DFT results

Q: What does r2SCAN meta-GGA give for W-phase MgYZn2?
A: The average volume per atom is 19.5 Å³ per atom.

Q: What does PET-OMat-S (machine-learned potential) give for Mn3Ga2Al (Cmmm)?
A: The average volume per atom is 13.3 Å³ per atom.

Q: What does MS0 give for HfZnCuAl (No. 216)?
A: The average volume per atom is 15.1 Å³ per atom.

Task: estimate the MACE-MPA-0+D3(BJ) (machine-learned potential) result for 2H-WS2 (at 4.5 GPa).
Answer: average volume per atom 16.8 Å³ per atom
Experiment gives WS2 (P63/mmc) at ambient pressure a volume of 17.68 Å³/atom (diffraction).

Task: estimate the r2SCAN+D3(BJ) result for Ag2GaBSe3S (P1).
Answer: average volume per atom 20.6 Å³ per atom

Task: estimate the rVV10 result for TiPtS2Se2 (No. 156).
Answer: average volume per atom 21.2 Å³ per atom

Task: estimate the GGA-PBEsol result for KAgC2 (P4/mmm) (remark: doubtful: it relaxed to a cell whose proportions differ from the given one's by over 8%).
Answer: average volume per atom 23.5 Å³ per atom

Q: What does GGA-PBEsol give for CaAlNbIr2 (No. 119)?
A: The average volume per atom is 18.9 Å³ per atom.